YbFeGe (C2/m): calculated and measured properties

Volume. Calculations give 17.15 Å³/atom with PBEsol and 19.48 Å³/atom with r2SCAN. In the lab it is 18.36 Å³/atom (diffraction).